formula & space group & case & functional & remark & computed band gap [eV] & observed \\
\hline
Sc8Si & I4/mmm & cell parameters taken from Hf8Si & GGA-PBEsol & - & 0.0 & - \\
Rh2ZnPdBi8 & I4/mmm & - & HSE06 hybrid DFT & - & 0.0 & - \\
Bi2GaSbTe6 & Cm & - & HSE06 hybrid DFT & doubtful: the cells may differ in a second way, such as a distortion that only some of them made, so their differences needn't come from the stated change & 0.6 & - \\
ordered Ag2Te0.5Se2.5 & I4/m & - & rev-vdW-DF2 & - & 0.0 & - \\
epsilon-InSe & P-6m2 & under uniaxial strain of +3.6% in the [11-20] direction & r²SCAN+D3(BJ) & - & 0.6 & unstrained InSe (P-6m2): band gap 1.31 eV (4 K, near-band-edge photoluminescence peak) \\
Bi2SSe2 & C2/m & at a pressure of 0.5 GPa & GW (G0W0 from HSE06) & - & 1.6 & - \\
In3Al2BP6 & P3m1 & at 6 GPa & WC & - & 0.0 & - \\
dry ice (CO2) & - & at a pressure of 3 GPa & GW (G0W0 from PBE) & - & 10.6 & - \\